{"formula": "fingerite (Cu11V6O26)", "xc": "r²SCAN+U", "density ρ [g cm⁻³]": 4.82, "ΔE vs. competing phases [meV atom⁻¹]": 11, "measured": "density 4.776 g/cm³ (fingerite, from X-ray cell)"}
{"formula": "hexagonal Al1 Ge5 Mn6 Sc1", "sg": "P-6m2", "xc": "DFT (r2SCAN)", "modulus of rigidity (G) [GPa]": 83, "tensile modulus [GPa]": 195}
{"formula": "Ruddlesden-Popper Ba2ZrO4", "sg": "I4/mmm", "xc": "DFT (r2SCAN)", "total magnetic moment per atom [Bohr magnetons per atom]": 0.00}
{"formula": "LiCuGe", "sg": "P-6m2", "case": "(0001) surface", "xc": "DFT (r2SCAN)", "electron work function [eV]": 3.23}
{"formula": "α-Sr2VO4", "xc": "r²SCAN+U", "remark": "not an altermagnet", "spin polarisation of the current along its most favourable direction [%]": 0.00, "maximum altermagnetic spin splitting [eV]": 0.00, "average altermagnetic spin splitting [eV]": 0.000}
{"formula": "tau-Zr2Co21B6", "case": "(110) surface plane", "xc": "DFT (r2SCAN)", "surface formation energy [J/m²]": 2.66}
{"formula": "tetragonal Ir3 Ti4", "sg": "I4/mmm", "xc": "DFT (r2SCAN)", "modulus of rigidity (G) [GPa]": 85, "tensile modulus [GPa]": 225}
{"formula": "perovskite KMgF3", "sg": "Pm-3m", "xc": "an optimally tuned hybrid", "theoretical energy gap [eV]": 13.17}
{"formula": "triclinic Na2LiP3O9·4H2O", "sg": "P-1", "case": "(001) surface plane", "xc": "r²SCAN+rVV10", "valence band maximum below the vacuum level [eV]": 7.56}
{"formula": "rhombohedral Bi2 Cu1 Fe1 O6", "sg": "R3", "xc": "r²SCAN+U+rVV10", "remark": "with spin-orbit coupling", "ΔE vs. competing phases [meV atom⁻¹]": 56}
{"formula": "orthorhombic Ni1 Si3 Y1", "sg": "Cmmm", "case": "spin-restricted", "xc": "DFT (r2SCAN)", "cell volume per atom [Å^3/atom]": 16.2, "measured": "Ni1 Si3 Y1 (Amm2): volume 16.59 Å³/atom (diffraction)"}
{"formula": "hexagonal Nb1 S2 Sn1", "sg": "P63/mmc", "xc": "DFT (r2SCAN)", "cell volume per atom [Å^3/atom]": 21.1, "measured": "volume 20.78 Å³/atom (diffraction)"}